r2SCAN+rVV10 run on zirconium silicide ZrSi₂ (P6₂22, No. 180) finished: K0 = 138 GPa
r2SCAN+rVV10 run on tetragonal ZnP₂ finished: ρ = 3.63 g cm⁻³, energy relative to competing phases = -107 meV/atom, E_coh per atom = 3.24 eV atom⁻¹; vs measured: density 3.51 g/cm³ (tetragonal)
hybrid DFT (HSE06) run on NaErSiO₄ (Pnma, No. 62) finished: formation energy per atom = -3.1 eV atom⁻¹
r2SCAN+U run on Mn2O3 (P-31c) finished: atomic volume = 10 Å3/atom; vs measured: Mn2O3 (Ia-3): volume 10.43 Å³/atom (diffraction)
r2SCAN+rVV10 run on In₂Se₂S (I4₁md, No. 109), (110)-oriented surface (remark: perhaps lowered by a distortion) finished: surface energy σ = 0.5 J/m²
PBE0 run on lithium lead gallium fluoride LiPbGaF₆ (P3̄1c, No. 163) finished: formation energy per atom = -2.8 eV atom⁻¹
DFT (r2SCAN) run on Ca2Be(SeO4)F4 (I-4m2) finished: atomic volume = 13 Å3/atom
DFT (r2SCAN) run on indium titanium sulfide InTiS₂ (R3̄m, No. 166) finished: K0 = 47 GPa
DFT (r2SCAN) run on intermetallic RuAl₂ (P6₂22, No. 180) finished: total magnetic moment per atom = 0.0 μB per atom
DFT (r2SCAN) run on SnSb₂Te₄ (R3̄m, No. 166) finished: shear modulus = 17 GPa, modulus of elasticity = 41 GPa
r2SCAN, against HSE06's band edges run on calcite-type AlBO₃, Li at an interstitial site (Liᵢ) finished: EC − ED = 1.66 eV, acceptor energy level EA measured from the top of the valence band = 7.58 eV, deepest defect level measured from the nearest band edge = 1.66 eV
DFT (r2SCAN) run on titanium oxide Ti₁₂O₂₃ (C2/m, No. 12) finished: formation energy per atom = -3.3 eV atom⁻¹
r2SCAN+rVV10 run on plutonium sulfide PuS₂ (P3̄m1, No. 164) finished: ρ = 6.40 g cm⁻³, energy relative to competing phases = 170 meV/atom, E_coh per atom = 4.95 eV atom⁻¹; vs measured: PuS2 (phase not stated): density 7.97 g/cm³ (pycnometry)
DFT (r2SCAN) run on strontium hafnium nitride SrHf₃N₄ (R3̄m, No. 166) finished: computed VBM–CBM gap = 0.0 eV
DFT (r2SCAN) run on Gd₁₆Si₇O₃₆(AsO₄) (P1, No. 1) finished: shear modulus = 52 GPa, modulus of elasticity = 139 GPa
DFT (r2SCAN) run on intermetallic CaYNiGa₃ (Pmmn, No. 59) finished: K0 = 68 GPa
DFT (PBEsol) run on AlTiCS₂ (Cmcm, No. 63) finished: ρ = 2.55 g cm⁻³, energy relative to competing phases = 693 meV/atom, total DOS at the Fermi energy = 0.48 per eV per atom
r2SCAN+U run on La3Ga2CrO9 (C2) finished: largest local moment = 2.38 μB, magnetization = 0.00 T, lowest energy among non-FM spin configurations, referenced to FM = -22 meV per magnetic atom
r2SCAN+rVV10 run on Mg2TlSn2As5 (C222) finished: shear modulus = 24 GPa, modulus of elasticity = 63 GPa
DFT (r2SCAN) run on Zr2N (P4/mmm), (110) surface finished: surface energy σ = 1.6 J/m²
DFT (r2SCAN) run on Cs2CuSbO4 (P21/m), (10-1) surface finished: ionization energy = 3.4 eV
hybrid DFT (HSE06) run on Cu2GaAlO4 (C2/m) finished: computed smallest direct gap = 3.15 eV, computed band gap with SOC = 2.93 eV; vs measured: CuAl0.5Ga0.5O2 (alloy, R-3m): band gap 2.84 eV (optical absorption)
r2SCAN+rVV10 run on indium tantalum telluride In₃TaTe₄ (Pnma, No. 62) finished: atomic volume = 36 Å3/atom
a fit to the RPA's screening (on r2SCAN's bands) run on Ca₃CdZnAs₂Se₂ (R3m, No. 160) finished: screening wave vector = 1.22 Å⁻¹